{"formula": "AuIn2", "sg": "Fm-3m", "xc": "DFT (r2SCAN)", "length of lattice vector a [angstrom]": 6.575, "theoretical density [g/cc]": 9.967, "avg. NN distance r_NN [angstrom]": 2.847, "shortest center-to-vertex distance in the Au coordination polyhedron [angstrom]": 2.847, "maximum first-shell bond length around gold [angstrom]": 2.847, "lab value": "a = 6.502 Å (fluorite), density = 10.3 g/cm³"}
{"formula": "Ra4S3O", "sg": "C2/m", "xc": "hybrid DFT (HSE06)", "effective mass of electrons [m_0]": 0.26}
{"formula": "IrAl", "sg": "P3m1", "xc": "hybrid DFT (HSE06)", "remark": "doubtful: it includes the strain energy of another functional's geometry", "enthalpy of formation [eV per atom]": -0.50, "lab value": "IrAl (Pm-3m): formation enthalpy = -185.5 kJ/mol (powder, direct synthesis calorimetry)"}
{"formula": "K2MgZnSTe2", "sg": "Cm", "xc": "DFT (PBEsol)", "remark": "without LO-TO splitting", "maximum zone-center phonon frequency (no LO-TO splitting) [cm^-1]": 387}
{"formula": "Ir2CuZn", "sg": "P4mm", "case": "uniaxially strained by +0.75% along [100]", "xc": "optB88-vdW", "electronic density of states near the Fermi level (within about 0.2 eV) [states/eV per atom]": 0.766, "⟨v_F⟩ [10⁵ m/s]": 3.406, "energy difference ΔE with respect to the unstrained lattice [meV atom⁻¹]": 0.706, "uniaxial normal stress (compression negative) [GPa]": 1.793}
{"formula": "CdZn2SeTe2", "sg": "P2", "case": "uniaxially strained by +2.4% along [010]", "xc": "DD-PBE0", "theoretical direct gap E_g,dir [eV]": 0.839}
{"formula": "Zr6Sn2O", "sg": "Fm-3m", "xc": "DFT (r2SCAN)", "theoretical density [g/cc]": 7.353, "avg. NN distance r_NN [angstrom]": 2.480, "length of lattice vector a [angstrom]": 8.977, "average distance from the Zr site to its first coordination shell [angstrom]": 2.282}
{"formula": "Bi2O2Se", "sg": "I4/mmm", "case": "+4.5% [001]/[110] shear strain", "xc": "AM05", "remark": "without LO-TO splitting", "maximum zone-center phonon frequency (no LO-TO splitting) [cm^-1]": 442}